compound  symmetry  theory  average volume per atom [A^3/atom]  experiment
PtSn4  Ccce  SevenNet-l3i5 (machine-learned potential)  24.8  volume = 23.39 Å³/atom (diffraction)
rock-salt hafnium(IV) carbide  -  SevenNet-l3i5 (machine-learned potential)  12.6  -
ordered Mg₀.₅Zn₀.₅O  #156  PET-MAD-S 1.6 (machine-learned potential)  11.8  -
theta-aluminum(III) oxide  #12  PBEsol  9.4  volume = 9.37 Å³/atom (diffraction)
Cs₄HfZrI₁₂  #166  PET-OMat-S+D3(BJ) (machine-learned potential)  43.5  -
C₅Si₃  #156  rev-vdW-DF2  9.4  -
B3 beryllium monosulfide  -  PET-OMat-S (machine-learned potential)  14.5  -
3C-metallic silver  -  r2SCAN  17.3  volume = 17.05 Å³/atom (293 K, diffraction)